{"formula": "Cu2SiTe3", "sg": "Cc", "case": "As substituting for Te (site 3 of 3), 1 in 18", "xc": "r²SCAN", "substitution energy [eV]": 0.46}
{"formula": "hexagonal Y6AlSb2", "sg": "P-62m, No. 189", "case": "(10-10) slab, slab thickness = 21.2 Å", "xc": "r²SCAN", "computed band gap [eV]": 0.00}
{"formula": "In4SnTe5", "sg": "I4/mmm", "case": "(100) surface, 8.8 Å film", "xc": "r²SCAN+D3(BJ)+SOC", "remark": "doubtful: it includes the strain energy of another functional's geometry", "surface energy [J/m²]": 0.39}
{"formula": "tetragonal Y4Rh3Pd", "sg": "P4/mmm, No. 123", "case": "neutral V_Pd defect, 32-atom supercell, referenced to the pure elements", "xc": "r²SCAN+SOC", "remark": "doubtful: it includes the strain energy of another functional's geometry", "defect formation energy [eV]": 1.72}
{"formula": "fct iron platinum", "experiment": "net moment = 1.7 μB/atom", "xc": "MS1", "net moment [μB per atom]": 1.70}
{"formula": "orthorhombic Sc4FeCo3", "sg": "Fmmm, No. 69", "xc": "r²SCAN", "density of states within about 0.4 eV of the Fermi level [states/eV per atom]": 0.528}
{"formula": "ZrFeNiSi2", "sg": "I-4m2", "case": "(100) surface, 5.6 Å film", "xc": "HSE", "net moment [μB per atom]": 0.47}
{"formula": "triclinic Ir2RhSn4", "sg": "P1, No. 1", "xc": "r²SCAN", "density of states within about 0.4 eV of the Fermi level [states/eV per atom]": 0.501, "energy of mixing from Rh3Sn4 and Ir3Sn4 in the C2/m structure [meV/atom]": -3.097}
{"formula": "LaIr2Al3", "sg": "Cmcm", "case": "(110) surface, 12.3 Å film", "xc": "PET-OMat-S (machine-learned potential)", "surface energy [J/m²]": 1.33}
{"formula": "Be4Fe3RuSi4", "sg": "Imm2", "xc": "SevenNet-0 (machine-learned potential)", "bulk modulus [GPa]": 197}
{"formula": "tetragonal Fe2Pt5Ni3", "sg": "P4/mmm, No. 123", "case": "Cu_Ni defect (site 1 of 2), with 8.33% copper", "xc": "r²SCAN", "lattice constant a [Å]": 2.720, "lattice constant c [Å]": 18.19, "mean distance from the doped site to its 12 nearest neighbours [Å]": 2.665, "change in volume per atom [%]": 0.139}
{"formula": "rhombohedral AgCuF6", "sg": "R-3, No. 148", "case": "(11-20) slab, slab thickness = 13.1 Å", "xc": "HSE", "remark": "doubtful: it includes the strain energy of another functional's geometry", "surface energy [J/m²]": 0.56}
{"formula": "rhombohedral La8AsP3Te4", "sg": "R-3m, No. 166", "case": "neutral P_i defect, 32-atom supercell, referenced to the pure elements", "xc": "SevenNet-0 (machine-learned potential)", "defect formation energy [eV]": 0.81}
{"formula": "MgZn3S4", "sg": "Cm", "case": "(010) surface, 5.8 Å film", "xc": "GGA-PBEsol", "electron affinity [eV]": 3.33}
{"formula": "tetragonal Rb2CaCl2I2", "sg": "I4/mmm, No. 139", "case": "neutral V_Cl defect, calculated in a cell of 35 atoms", "xc": "HSE", "computed widest gap near the Fermi level [eV]": 3.224, "computed gap between filled and empty levels [eV]": 1.268, "net spin moment of the cell [μB]": 1, "largest spin moment on one atom [μB]": 0.039}
{"formula": "orthorhombic EuNiSi2", "sg": "Cmcm, No. 63", "case": "(001) slab, slab thickness = 8.0 Å", "xc": "GGA-PBEsol", "remark": "not the ground state", "density of states within about 0.2 eV of the Fermi level [states/eV per atom]": 1.715, "spin polarisation near the Fermi level [%]": 70.51, "largest spin moment on one atom [μB]": 6.728}
{"formula": "Ba2Cu2O3", "sg": "C2/m", "xc": "GGA-PBEsol", "mean electron mass [electron masses]": 0.87}
{"formula": "NbRu2Al", "sg": "Fm-3m", "xc": "TASK", "density of states within about 0.4 eV of the Fermi level [states/eV per atom]": 0.062}
{"formula": "trigonal Y3Sb2Te", "sg": "P-3m1, No. 164", "case": "(10-10) slab, slab thickness = 11.2 Å", "xc": "GGA-PBEsol", "surface energy [J/m²]": 1.48}
{"formula": "orthorhombic CdSiN2", "sg": "Pna2_1, No. 33", "case": "O_N defect (site 2 of 2), 1 out of 16", "xc": "HSE", "computed widest gap near the Fermi level [eV]": 2.260, "computed gap between filled and empty levels [eV]": 0.000}
{"formula": "In2TeSe", "sg": "P-3m1", "case": "sheet, 1 layer", "xc": "LDA", "remark": "doubtful", "electron affinity [eV]": 4.51}
{"formula": "tetragonal BaInAlTe4", "sg": "P4/nbm, No. 125", "xc": "r²SCAN", "mean electron mass [electron masses]": 0.26}
{"formula": "orthorhombic CrPtPdNi", "sg": "F222, No. 22", "case": "neutral Ni_Pt defect, calculated in a cell of 32 atoms", "xc": "GGA-PBEsol", "mean outward shift of the defect site's first shell of neighbours [Å]": -0.041, "largest shift of a host atom [Å]": 0.049}
{"formula": "hexagonal Cu3Al", "sg": "P6_3/mmc, No. 194", "case": "neutral H_i defect, calculated in a cell of 24 atoms", "xc": "HSE", "density of states within about 0.4 eV of the Fermi level [states/eV per atom]": 0.225}